According to r2SCAN, MgCa2O3 in P-3m1 has a ΔEf of -3.06 eV atom⁻¹.

According to r2SCAN, Zn8Be7AuS16 in P1 has a ΔEf of -0.95 eV atom⁻¹.

According to r²SCAN+rVV10, ordered ZnTe0.875S0.125 in F-43m has a ΔEf of -0.56 eV atom⁻¹.

According to r2SCAN, CsPrO2 in P63/mmc has a ΔEf of -2.73 eV atom⁻¹.

At the r2SCAN level, ordered LaTe0.75S0.25 in R-3m shows a ΔEf of -1.97 eV atom⁻¹.

At the r2SCAN level, ScYS2 in R-3m shows a ΔEf of -2.17 eV atom⁻¹.

According to r²SCAN+rVV10, Sc3GeS2 in Immm has a ΔEf of -1.79 eV atom⁻¹.

At the r²SCAN+rVV10 level, As3Te4 in R-3m shows a ΔEf of 0.07 eV atom⁻¹.

According to r2SCAN, W2ZnCuSr4O12 in P4/m has a ΔEf of -2.60 eV atom⁻¹.

At the HSEsol level, MoAl31Bi16Sb16 in P1 shows a ΔEf of -0.08 eV atom⁻¹.

According to r²SCAN+rVV10, Th2C in R-3m has a ΔEf of -0.27 eV atom⁻¹.

At the r2SCAN level, SnMnCe in C2/m shows a ΔEf of -0.32 eV atom⁻¹.

At the r²SCAN+rVV10 level, stibioclaudetite (SbAsO3) in P21/c shows a ΔEf of -1.39 eV atom⁻¹.

According to r2SCAN, Ca2YSbO6 in P21/c has a ΔEf of -2.94 eV atom⁻¹.

According to r²SCAN+rVV10, DyK2Cl5 in Pnma has a ΔEf of -2.58 eV atom⁻¹.

According to r2SCAN, Co2MnSn in Fm-3m has a ΔEf of -0.13 eV atom⁻¹. Experiment gives Co2MnSn (Fm-3m) a formation enthalpy of -62.41 kJ/mol (powder, 298 K, high-temperature direct synthesis calorimetry).

At the r2SCAN level, InRh2Y2 in Immm shows a ΔEf of -0.84 eV atom⁻¹.

At the r2SCAN level, Rh3S8 in R-3 shows a ΔEf of -0.49 eV atom⁻¹.

According to r²SCAN+rVV10, Bi24AgTe23Se24 in P1 has a ΔEf of -0.27 eV atom⁻¹.

At the r²SCAN+rVV10 level, AlTm2Te in Cmcm shows a ΔEf of -1.00 eV atom⁻¹.

According to r²SCAN+rVV10, SrPd2Zn2 in I4/mmm has a ΔEf of -0.54 eV atom⁻¹.

According to HSE06, Ca23Ge4AsO32 in P1 has a ΔEf of -2.66 eV atom⁻¹.

At the r²SCAN+rVV10 level, WCd3Zn4Sn8Sb16 in I-4 shows a ΔEf of 0.05 eV atom⁻¹.

At the r2SCAN level, Ca2LaGa4 in Immm shows a ΔEf of -0.66 eV atom⁻¹.